DFT results

formula & symmetry & experiment & functional & remark & result \\
\hline
LaPO₄ (lanthanum orthophosphate) & Cmcm, orthorhombic & LaPO4 (P21/c): bulk modulus 117 GPa (polycrystal) & DFT-r2SCAN & - & pressure coefficient of the band gap dE_g/dP 65.3 meV/GPa; calculated hydrostatic deformation potential of the gap (dE_g/dlnV) -6.76 eV; calculated volume deformation potential of the minimum direct band gap -6.71 eV; bulk modulus B 104 GPa \\
Ba₂DyBiO₆ & Fm-3m, cubic & - & DFT-r2SCAN & 4f levels left out & pressure coefficient of the band gap dE_g/dP 77.2 meV/GPa; calculated hydrostatic deformation potential of the gap (dE_g/dlnV) -10.1 eV; calculated volume deformation potential of the minimum direct band gap -10.1 eV; bulk modulus B 131 GPa \\
CrZrNbO₆ & P4₂nm, tetragonal & - & r2SCAN+U & - & pressure coefficient of the band gap dE_g/dP -9.8 meV/GPa; calculated hydrostatic deformation potential of the gap (dE_g/dlnV) 2.13 eV; calculated volume deformation potential of the minimum direct band gap 1.63 eV; d ln M/d ln V 0.23; bulk modulus B 216 GPa \\
RbAgSe & P6₃/mmc, hexagonal & - & r2SCAN+rVV10 & - & pressure coefficient of the band gap dE_g/dP 63.8 meV/GPa; calculated hydrostatic deformation potential of the gap (dE_g/dlnV) -1.88 eV; calculated volume deformation potential of the minimum direct band gap -1.88 eV; bulk modulus B 29.5 GPa \\
Ba2VSi2O8 & P4bm & - & r2SCAN+U & - & pressure coefficient of the band gap dE_g/dP 0.9 meV/GPa; calculated hydrostatic deformation potential of the gap (dE_g/dlnV) -0.07 eV; calculated volume deformation potential of the minimum direct band gap 0.03 eV; d ln M/d ln V 0.20; bulk modulus B 83.2 GPa \\
Ba₆Bi₂SbP & P2₁/c, monoclinic & - & r2SCAN+rVV10 & - & pressure coefficient of the band gap dE_g/dP 19.8 meV/GPa; calculated hydrostatic deformation potential of the gap (dE_g/dlnV) -0.49 eV; calculated volume deformation potential of the minimum direct band gap -0.43 eV; bulk modulus B 24.9 GPa \\
C₆H₈F₅NS & P-1, triclinic & - & r2SCAN+rVV10 & - & pressure coefficient of the band gap dE_g/dP -47.5 meV/GPa; calculated hydrostatic deformation potential of the gap (dE_g/dlnV) 0.65 eV; calculated volume deformation potential of the minimum direct band gap 0.66 eV; bulk modulus B 13.6 GPa \\
TiTeSe4 & P2/m & - & r2SCAN+rVV10 & - & pressure coefficient of the band gap dE_g/dP -85.4 meV/GPa; calculated hydrostatic deformation potential of the gap (dE_g/dlnV) 2.26 eV; calculated volume deformation potential of the minimum direct band gap 2.83 eV; bulk modulus B 26.5 GPa \\
FeP₃ & P-1, triclinic & - & DFT-r2SCAN & - & pressure coefficient of the band gap dE_g/dP 7.0 meV/GPa; calculated hydrostatic deformation potential of the gap (dE_g/dlnV) -1.07 eV; calculated volume deformation potential of the minimum direct band gap -1.26 eV; bulk modulus B 152 GPa \\
Yb₄OCl₆ & P6₃mc, hexagonal & - & DFT-r2SCAN & - & pressure coefficient of the band gap dE_g/dP 91.3 meV/GPa; calculated hydrostatic deformation potential of the gap (dE_g/dlnV) -4.27 eV; calculated volume deformation potential of the minimum direct band gap -4.34 eV; bulk modulus B 46.8 GPa \\
C10H10Cu3N4O12 & P21/c & - & r2SCAN+rVV10 & - & pressure coefficient of the band gap dE_g/dP -24.0 meV/GPa; calculated hydrostatic deformation potential of the gap (dE_g/dlnV) 0.54 eV; calculated volume deformation potential of the minimum direct band gap 0.45 eV; d ln M/d ln V 0.09; bulk modulus B 22.6 GPa \\
La₂AsN & P2/c, monoclinic & - & r2SCAN+rVV10 & - & pressure coefficient of the band gap dE_g/dP -53.8 meV/GPa; calculated hydrostatic deformation potential of the gap (dE_g/dlnV) 2.83 eV; calculated volume deformation potential of the minimum direct band gap 2.63 eV; bulk modulus B 52.6 GPa \\
Ba₃BN₃ & P4/mmm, tetragonal & - & DFT-r2SCAN & - & pressure coefficient of the band gap dE_g/dP -41.3 meV/GPa; calculated hydrostatic deformation potential of the gap (dE_g/dlnV) 2.50 eV; calculated volume deformation potential of the minimum direct band gap 2.46 eV; bulk modulus B 60.7 GPa \\
SrCaMgP₂ & Cmc2₁, orthorhombic & - & r2SCAN+rVV10 & - & pressure coefficient of the band gap dE_g/dP -83.2 meV/GPa; calculated hydrostatic deformation potential of the gap (dE_g/dlnV) 3.92 eV; calculated volume deformation potential of the minimum direct band gap 3.14 eV; bulk modulus B 47.2 GPa \\
Ca₄MgSe₅ & R-3m, rhombohedral & - & r2SCAN+rVV10 & - & pressure coefficient of the band gap dE_g/dP -42.6 meV/GPa; calculated hydrostatic deformation potential of the gap (dE_g/dlnV) 2.40 eV; calculated volume deformation potential of the minimum direct band gap 1.13 eV; bulk modulus B 56.2 GPa \\
Ca₄AsBr₅ & C2/m, monoclinic & - & r2SCAN+rVV10 & - & pressure coefficient of the band gap dE_g/dP -80.4 meV/GPa; calculated hydrostatic deformation potential of the gap (dE_g/dlnV) 1.99 eV; calculated volume deformation potential of the minimum direct band gap 1.89 eV; bulk modulus B 24.7 GPa \\
Ag₃Mn(PO₄)₂ & P-1, triclinic & - & r2SCAN+U & - & pressure coefficient of the band gap dE_g/dP 7.9 meV/GPa; calculated hydrostatic deformation potential of the gap (dE_g/dlnV) -0.73 eV; calculated volume deformation potential of the minimum direct band gap -0.70 eV; d ln M/d ln V 0.16; bulk modulus B 92.6 GPa \\
tetragonal silver indium diselenide & - & pressure slope of the gap 27 meV/GPa (300 K, absorption), bulk modulus 42 GPa (chalcopyrite) & r2SCAN+rVV10 & - & pressure coefficient of the band gap dE_g/dP 19.8 meV/GPa; calculated hydrostatic deformation potential of the gap (dE_g/dlnV) -1.07 eV; calculated volume deformation potential of the minimum direct band gap -1.07 eV; bulk modulus B 54.2 GPa \\
Cs3SrCu2(SCN)7 & I-42m & - & DFT-r2SCAN & - & pressure coefficient of the band gap dE_g/dP 73.8 meV/GPa; calculated hydrostatic deformation potential of the gap (dE_g/dlnV) -1.44 eV; calculated volume deformation potential of the minimum direct band gap -1.36 eV; bulk modulus B 19.5 GPa \\
CaMoO₃ & P2₁/c, monoclinic & - & r2SCAN+U & - & pressure coefficient of the band gap dE_g/dP -1.3 meV/GPa; calculated hydrostatic deformation potential of the gap (dE_g/dlnV) 0.23 eV; calculated volume deformation potential of the minimum direct band gap 0.39 eV; d ln M/d ln V 0.37; bulk modulus B 179 GPa \\
BaAsS₃ & P2₁/c, monoclinic & - & r2SCAN+rVV10 & - & pressure coefficient of the band gap dE_g/dP 15.3 meV/GPa; calculated hydrostatic deformation potential of the gap (dE_g/dlnV) -0.43 eV; bulk modulus B 28.0 GPa \\
SrCa2F7 & C2/m & - & DFT-r2SCAN & - & pressure coefficient of the band gap dE_g/dP 37.0 meV/GPa; calculated hydrostatic deformation potential of the gap (dE_g/dlnV) -2.64 eV; calculated volume deformation potential of the minimum direct band gap -2.64 eV; d ln M/d ln V 0.01; bulk modulus B 71.2 GPa \\
Ba₅ZrN₄F₂ & Amm2, orthorhombic & - & DFT-r2SCAN & - & pressure coefficient of the band gap dE_g/dP 34.4 meV/GPa; calculated hydrostatic deformation potential of the gap (dE_g/dlnV) -2.00 eV; calculated volume deformation potential of the minimum direct band gap -1.95 eV; bulk modulus B 58.2 GPa \\
AgCuAl2O4 & P-6m2 & - & DFT-r2SCAN & - & pressure coefficient of the band gap dE_g/dP 24.0 meV/GPa; calculated hydrostatic deformation potential of the gap (dE_g/dlnV) -4.23 eV; calculated volume deformation potential of the minimum direct band gap -5.34 eV; bulk modulus B 176 GPa \\
BaNb₂Xe₅F₂₂ & Fmmm, orthorhombic & - & DFT-r2SCAN & - & pressure coefficient of the band gap dE_g/dP -88.0 meV/GPa; calculated hydrostatic deformation potential of the gap (dE_g/dlnV) 1.52 eV; bulk modulus B 17.3 GPa \\
InTiMoO6 & P42nm & - & r2SCAN+U & - & pressure coefficient of the band gap dE_g/dP -2.0 meV/GPa; calculated hydrostatic deformation potential of the gap (dE_g/dlnV) 0.45 eV; calculated volume deformation potential of the minimum direct band gap 0.58 eV; d ln M/d ln V 0.48; bulk modulus B 219 GPa \\
Sr₃In₂As₄ & C2/c, monoclinic & - & r2SCAN+rVV10 & - & pressure coefficient of the band gap dE_g/dP 39.9 meV/GPa; calculated hydrostatic deformation potential of the gap (dE_g/dlnV) -1.78 eV; calculated volume deformation potential of the minimum direct band gap -1.78 eV; bulk modulus B 44.7 GPa \\
VP₂S₆ & P1, triclinic & - & r2SCAN+rVV10 & - & pressure coefficient of the band gap dE_g/dP -46.4 meV/GPa; calculated hydrostatic deformation potential of the gap (dE_g/dlnV) 0.97 eV; calculated volume deformation potential of the minimum direct band gap 0.95 eV; d ln M/d ln V 0.13; bulk modulus B 21.0 GPa \\
Sr₂LaTaO₆ & P2₁/c, monoclinic & - & DFT-r2SCAN & - & pressure coefficient of the band gap dE_g/dP 12.8 meV/GPa; calculated hydrostatic deformation potential of the gap (dE_g/dlnV) -1.72 eV; calculated volume deformation potential of the minimum direct band gap -2.39 eV; bulk modulus B 134 GPa \\
BaRhF₆ (barium hexafluororhodate(IV)) & Fm-3m, cubic & - & DFT-r2SCAN & - & pressure coefficient of the band gap dE_g/dP -8.3 meV/GPa; calculated hydrostatic deformation potential of the gap (dE_g/dlnV) 0.36 eV; calculated volume deformation potential of the minimum direct band gap 0.36 eV; d ln M/d ln V 0.05; bulk modulus B 43.1 GPa \\
Mg₄B₆O₁₂Se & I-43m, cubic & - & DFT-r2SCAN & - & pressure coefficient of the band gap dE_g/dP 47.8 meV/GPa; calculated hydrostatic deformation potential of the gap (dE_g/dlnV) -8.33 eV; calculated volume deformation potential of the minimum direct band gap -8.33 eV; bulk modulus B 174 GPa \\
C₇H₅ONS & P2₁, monoclinic & - & r2SCAN+rVV10 & - & pressure coefficient of the band gap dE_g/dP -229 meV/GPa; calculated hydrostatic deformation potential of the gap (dE_g/dlnV) 2.72 eV; calculated volume deformation potential of the minimum direct band gap 0.22 eV; bulk modulus B 11.9 GPa \\